DFT results

HfPdSi [Pnma], -3% biaxial strain in the (001) plane / r²SCAN / lattice parameter along the a axis: 6.366 angstrom / lattice parameter b: 3.754 angstrom / lattice parameter c: 7.734 angstrom / theoretical density: 11.25 g/cc / mean NN distance: 2.530 angstrom / shortest center-to-vertex distance in the Pd coordination polyhedron: 2.462 angstrom [experiment: HfPdSi (Pnma): a = 6.57, b = 3.874, c = 7.565 Å (diffraction, on the paper's own axes)]
ScAg2O4 [I41/a], +0.75% uniaxial strain along [001] / GGA-PBEsol (remark: doubtful: the average over energy may be far from the value at the Fermi level itself, and can even change the other way) / DOS near E_F (about ±0.4 eV): 0.504 states/eV per atom
WTeO6 [P2/m] / r²SCAN / V/N: 15 Å^3/atom
ordered HfSi0.5Ge0.5O4 [I-4m2] / r²SCAN / conduction-band effective mass: 0.59 m_0
C2H6Mg [P21/c] / HSE06+D3 / mean Mg-site bond distance (CN = 2): 2.187 angstrom
VFe3 [I4/mmm] / GGA-PBEsol (remark: doubtful) / E_form: 0.0 eV per atom
octahydridosilsesquioxane (Si2O3H2) / TM / median ħω of optical transitions: 11.41 eV
CdPb3SSe3 [Imm2], Imm2 order with 50% unlike pairs / MS2 / direction-averaged hole mass m_h (harmonic mean): 0.138 m_0
C4H4N8 [P21/c], under 4 GPa pressure / HISS / calculated smallest direct gap: 3.613 eV
BaPd5 [P6/mmm], on the lattice of BaAu5 / LAK / calculated band gap: 0.0 eV
K2Cd2STeSe [Cm], (001) plane strained biaxially by +1.5%, remaining dimensions unchanged / PBE0 / calculated band gap: 2.8 eV
Cu4Si [I4/m], [110] axis strained by +1%, remaining dimensions unchanged / GGA-PBEsol / DOS near E_F (about ±0.2 eV): 0.260 states/eV per atom / total energy per atom referenced to zero strain: 0.933 meV/atom / σ (uniaxial, tension positive): 2.528 GPa